DFT results

| Formula | Symmetry | System | observed | Functional | Remark | Result |
|---|---|---|---|---|---|---|
| ordered Na<sub>0.5</sub>Li<sub>0.5</sub>NbS<sub>2</sub> | P-3m1 | - | - | PBEsol | - | direction-averaged hole mass m<sub>h</sub> (harmonic mean) 0.603 m_0; isotropic shear modulus μ (Hill approximation) 57.47 GPa; aggregate Young's modulus Y (VRH) 140.9 GPa; single-crystal elastic constant C11 188.2 GPa; single-crystal elastic constant C12 52.64 GPa |
| ErIrSi<sub>3</sub> | I4mm | ε = +1.6% along [001], all other strain components zero | - | SevenNet-l3i5 (machine-learned potential) | - | strain energy 2.450 meV atom⁻¹; uniaxial stress σ (positive in tension) 2.813 GPa |
| AlMo | I41/amd | - | - | r2SCAN+SOC | - | D(E) averaged from about 0.4 eV below to about 0.4 eV above E<sub>F</sub> 0.325 states/eV per atom; relative energy E<sub>rel</sub> (reference: C2/m structure) -69.98 meV atom⁻¹ |
| Au<sub>5</sub>Ca | P6/mmm | - | - | PBEsol | - | single-crystal elastic constant C44 26.51 GPa; ν<sub>H</sub> 0.361; longitudinal sound velocity v<sub>l</sub> (polycrystalline) 3.475 km/s; transverse sound velocity v<sub>t</sub> of the polycrystalline aggregate 1.620 km/s; θ<sub>D</sub> from the mean sound velocity 199.8 K |
| F<sub>34</sub>Fe<sub>7</sub>Sn<sub>7</sub> | C2/m | constrained to the Fe<sub>7</sub>Pb<sub>7</sub>F<sub>34</sub> lattice | - | PBEsol+SOC | - | maximum spin magnetic moment on a single atom 4.115 μB; magnitude of the largest atomic orbital magnetic moment 0.131 μB |
| Li<sub>7</sub>Pt | Fm-3m | - | - | optB88-vdW | - | D(E) averaged from about 0.2 eV below to about 0.2 eV above E<sub>F</sub> 0.355 states/eV per atom |
| titanite-type CaO<sub>5</sub>Si<sub>2</sub> | C2/c | - | - | r²SCAN | - | average electron effective mass 0.46 m_0 |
| Ga<sub>4</sub>MnNi | P4/mmm | - | - | r²SCAN | - | ΔE<sub>f</sub> -0.24 eV atom⁻¹ |
| Bi<sub>2</sub>CoFeO<sub>8</sub> | Cmmm | at 3 gigapascals | - | PBEsol | doubtful | refractive index at 589 nm 2.786; refractive index at 193 nm 1.466; extinction coefficient at 193 nm 1.251 |
| AgAu3In | C2/c | - | - | LDA | - | D(E) averaged from about 0.2 eV below to about 0.2 eV above E<sub>F</sub> 0.292 states/eV per atom |
| Ga<sub>3</sub>MgNi<sub>4</sub> | R-3m | at 2 gigapascals | - | PBEsol | - | D(E) averaged from about 0.2 eV below to about 0.2 eV above E<sub>F</sub> 0.440 states/eV per atom |
| CZr<sub>3</sub> | P6<sub>3</sub>22 | - | - | PBEsol | - | single-crystal elastic constant C44 47.02 GPa; ν<sub>H</sub> 0.316; longitudinal sound velocity v<sub>l</sub> (polycrystalline) 5.625 km/s; transverse sound velocity v<sub>t</sub> of the polycrystalline aggregate 2.916 km/s; θ<sub>D</sub> from the mean sound velocity 367.4 K |
| AgPtSr<sub>2</sub> | R3m | - | - | r²SCAN | - | mean atomic volume 35.2 A^3/atom |
| Al<sub>3</sub>MgRh<sub>4</sub> | I4<sub>1</sub>/amd | - | - | r²SCAN | - | D(E) averaged from about 0.4 eV below to about 0.4 eV above E<sub>F</sub> 0.183 states/eV per atom; ΔE relative to the P4/mmm configuration -0.420 meV atom⁻¹ |
| Sb<sub>2</sub>WZr<sub>6</sub> | P-62m | - | - | r²SCAN | - | single-crystal elastic constant C33 155.1 GPa; single-crystal elastic constant C44 71.37 GPa; ν<sub>H</sub> 0.344; longitudinal sound velocity v<sub>l</sub> (polycrystalline) 4.578 km/s; transverse sound velocity v<sub>t</sub> of the polycrystalline aggregate 2.235 km/s; θ<sub>D</sub> from the mean sound velocity 266.1 K |
| ThCr2Si2-type As<sub>2</sub>BaPd<sub>2</sub> | - | at 4.5 gigapascals | As2BaPd2 (high-temperature form, ThCr2Si2 type, I4/mmm) at ambient pressure: a = 4.486, c = 10.315 Å | PBEsol | - | unit-cell edge length a 4.383 Å; unit-cell parameter c 10.20 Å; crystal density 8.473 g/cc; mean nearest-neighbour (NN) spacing 2.693 Å; distance from barium to the closest atom in its first coordination shell 3.358 Å; first-shell Ba bond distance (max.) 3.808 Å |
| CrN | P6<sub>3</sub>/mmc | uniaxially strained by -2% along [1-100] | unstrained CrN (B1, Fm-3m): density = 6.1 g/cm³ (X-ray density) | r²SCAN | - | unit-cell edge length a 2.650 Å; unit-cell parameter c 10.31 Å; crystal density 6.907 g/cc; mean nearest-neighbour (NN) spacing 1.992 Å; distance from chromium to the closest atom in its first coordination shell 1.986 Å; first-shell Cr bond distance (max.) 2.021 Å |
| O<sub>3</sub>Sb<sub>2</sub> | C2/m | - | O3Sb2 (phase not stated): refractive index = 2 (powder, pigment) | OFR2 | - | onset of the high-absorption region (α ≥ 10/μm) 2.459 eV; 589 nm reflectivity 27.90 %; refractive index at 589 nm 3.227; extinction coefficient at 589 nm 0.192; refractive index at 193 nm 1.995; extinction coefficient at 193 nm 1.852 |
| full-Heusler Co<sub>2</sub>FeGe | - | - | - | PET-OMat-S (machine-learned potential) | - | B<sub>0</sub> 168 GPa |
| AgInTe<sub>2</sub> | Pmn2<sub>1</sub> | - | AgInTe2 (I-42d): volume = 33.02 Å³/atom (diffraction) | PBEsol | - | mean atomic volume 33.2 A^3/atom |
| ordered Ga<sub>0.5</sub>Al<sub>1.5</sub>NP | P3m1 | biaxially strained by +1.5% in the (11-20) plane, cell otherwise fixed | - | MACE-MPA-0 (machine-learned potential) | - | strain energy 5.201 meV atom⁻¹; direction-averaged in-plane stress σ<sub>ip</sub> (positive for tension) 3.471 GPa |
| Cu<sub>2</sub>MgS<sub>2</sub>SeSiTe | Cc | - | - | r²SCAN | - | D(E) averaged from about 0.4 eV below to about 0.4 eV above E<sub>F</sub> 0.379 states/eV per atom; relative energy vs. the Cm ordering with 67% heteroatomic pairs 138.6 meV atom⁻¹ |
| γ-CMo | - | - | a = 2.896 Å (γ, hexagonal), density = 8.7 g/cm³ (γ, hexagonal) | r²SCAN | - | unit-cell edge length a 2.914 Å; unit-cell parameter c 2.821 Å; crystal density 8.640 g/cc; mean nearest-neighbour (NN) spacing 2.196 Å |
| AuO<sub>2</sub>Y | R-3m | - | - | SevenNet-l3i5 (machine-learned potential) | - | ΔE<sub>f</sub> -2.22 eV atom⁻¹ |
| CsZnCoH6 | P312 | - | - | SevenNet-0+D3(BJ) (machine-learned potential) | - | mean atomic volume 11.9 A^3/atom |
| CuNiO2 | I4122 | +3% biaxial strain in the (100) plane, other dimensions held | - | PBEsol | - | D(E) averaged from about 0.2 eV below to about 0.2 eV above E<sub>F</sub> 0.719 states/eV per atom; strain energy 24.65 meV atom⁻¹; direction-averaged in-plane stress σ<sub>ip</sub> (positive for tension) 12.11 GPa |
| F<sub>2</sub>H<sub>3</sub>NOSSi | P-1 | at 0.5 gigapascals | - | HSE06+D3 | - | calculated minimum direct energy gap 7.319 eV |
| GaNiPdRh | F-43m | under biaxial strain of -2% in the (001) plane | - | LDA | - | net magnetization 0.17 μ_B/atom |
| N<sub>2</sub>OTaY | Pmc2<sub>1</sub> | - | - | HSE06 | - | first-shell N bond distance (max.) 2.096 Å |
| BiGaO<sub>2</sub>S | P4mm | - | - | r²SCAN | without LO-TO splitting | highest-frequency Γ mode without LO–TO splitting 524 cm-1 |
| Cu<sub>8</sub>PbPt<sub>6</sub>Sn | P-1 | - | - | PBEsol | - | mean atomic volume 14.1 A^3/atom |
| Nb2VAu2 | I4/mmm | - | - | LDA | - | D(E) averaged from about 0.2 eV below to about 0.2 eV above E<sub>F</sub> 0.766 states/eV per atom |